First-principles data

At the HSE06+D3(BJ) level, a nanosheet of W2ZrO8 (space group P-3m1, No. 164) (1 layer) shows a computed smallest direct gap of 5.061 eV. Measurements on bulk W2ZrO8 (P213) find a band gap of 4.0 eV. At the HSE12s level, ScCuSe2 (space group C2/m) shows a computed smallest direct gap of 1.813 eV. According to r²SCAN+D3(BJ)-ATM, SrLi2Na2P2(11-20) (space group R-3m, No. 166) (8.8 Å film) has a computed smallest direct gap of 1.324 eV. At the vdW-DF2 level, a (100) slab of InTlSe (about 11 Å thick (on the ordered crystal's own axes), with Ag for the outermost Tl) shows a computed smallest direct gap of 0.717 eV. At the DFT-LDA level, the (10-10) surface of Zn6S5Se (space group P31m) (11.4 Å film) shows a computed smallest direct gap of 2.180 eV. According to HSE12+SOC, AuRbC2 (space group P4/mmm, No. 123) has a computed smallest direct gap of 3.126 eV. According to HSEsol, ordered ZnSn0.5Ge0.5As2(100) (space group I-4, No. 82) (11.5 Å film) has a computed smallest direct gap of 1.050 eV. At the r2SCAN meta-GGA level, the (11-20) surface of KGeO6I (space group P312) (7.6 Å film) shows a computed smallest direct gap of 1.408 eV. According to HSE06 hybrid DFT, the (010) surface of Ag2HgSiS3Te (space group Cm) (4.0 Å film) has a computed smallest direct gap of 2.626 eV. According to HSE06 hybrid DFT, GaTaO4 (space group C2/m) has a computed smallest direct gap of 5.574 eV. At the HISS+SOC level, PbZnF6(11-20) (space group R-3, No. 148) (13.1 Å film) shows a computed smallest direct gap of 4.978 eV. According to r²SCAN+SOC, Al2Ga3N3P2(11-20) (space group R3m, No. 160) (5.1 Å film) has a computed smallest direct gap of 1.193 eV. At the HSE06 hybrid DFT level, the (110) surface of NaCaP (space group F-43m) (4.7 Å film) shows a computed smallest direct gap of 2.032 eV. At the HSE06 hybrid DFT level, ordered LiTe0.5S1.5(001) (space group P21/c, No. 14) (7.7 Å film) shows a computed smallest direct gap of 1.856 eV. When bulk LiTe0.5S1.5 (P21/c) is measured, the band gap is 1.95 eV (powder, diffuse reflectance). According to HSE06 hybrid DFT, the (100) surface of Cd2STe (space group Pmn21) (8.7 Å film) has a computed smallest direct gap of 2.396 eV. According to HSE12s, Ca2NH(110) (space group Fd-3m, No. 227) (8.8 Å film) has a computed smallest direct gap of 1.471 eV. According to HSE06 hybrid DFT, Cs3F2Cl(10-10) (space group P-3m1, No. 164) (11.4 Å film) has a computed smallest direct gap of 5.353 eV. According to HSE12, a sheet of InRhF6 (space group C2/m) (2 layers) has a computed smallest direct gap of 4.777 eV. According to HSE06 hybrid DFT, NaBC(11-20) (space group P63/mmc, No. 194) (5.6 Å film) has a computed smallest direct gap of 1.641 eV. At the DFT (PBEsol) level, TlKCl4(001) (space group I41/a, No. 88) (7.5 Å film) shows a computed smallest direct gap of 2.663 eV. According to HSEsol, a (110) slab of TlFrCl3 (about 8 Å thick) has a computed smallest direct gap of 3.076 eV. According to HSE06 hybrid DFT, ZnMg2N2(100) (space group C2/m, No. 12) (4.6 Å film) has a computed smallest direct gap of 0.855 eV. According to HSE06 hybrid DFT, a (10-10) slab of LaLi3As2 (about 11 Å thick, with Na for the outermost Li) has a computed smallest direct gap of 0.579 eV. At the HSE06+D3(BJ) level, GaSF (space group P3m1, No. 156) shows a computed smallest direct gap of 4.603 eV.